1. SiGe (C2/c): HSE06@PBE calculated band gap 1.06 eV; vs experimental value: Si0.5Ge0.5 (alloy, amorphous): optical gap = 1.43 eV (film, hydrogenated a-Si,Ge:H, about 50 at.% Ge, magnetron sputtered, Tauc plot)
2. ordered Ti₀.₅Zr₀.₅O₂ (#65), lattice parameters set to HfZrO₄ values: GGA-PBEsol calculated band gap 1.91 eV; vs experimental value: unstrained Ti0.5Zr0.5O2 (alloy, Pbcn): band gap = 3.65 eV (diffuse reflectance at room temperature)
3. ordered Sn₀.₅Si₀.₂₅Ge₀.₂₅O₂ (#47), biaxially strained by +1% in the (001) plane: r2SCAN+rVV10 calculated band gap 1.56 eV
4. lanthanum yttriate (#12), -3% (001) biaxial strain, out-of-plane dimension fixed: r²SCAN calculated band gap 4.42 eV
5. ordered In₀.₅Ga₀.₅N (#156), biaxially strained by +2% in the (0001) plane: GLLB-SC calculated band gap 1.02 eV; vs experimental value: In0.5Ga0.5N (alloy, wurtzite, P63mc): band gap = 1.75 eV (film, 295 K, optical absorption)
6. tungsten(IV) telluride, nanosheet, strained +3% along both in-plane axes: DFT-LDA calculated band gap 0.90 eV
7. SnSi2Ge3 (I-4m2), +3% biaxial strain in the (001) plane: TPSS calculated band gap 0.00 eV
8. zinc-blende boron antimonide: GW (G0W0@PBE) calculated band gap 1.13 eV
9. MgSnO₂, nanosheet, strained +1% along both in-plane axes: HSE06@PBE (remark: doubtful: the k-points may have missed a band edge, or a crossing of bands) calculated band gap 3.07 eV
10. Ti₂SnMnO₆ (#146): DFT-LDA calculated band gap 1.21 eV
11. germanous chloride (#164): HSEsol calculated band gap 3.18 eV
12. Sn₂NiCu₃Ag₂ (#38): PW91 calculated band gap 0.00 eV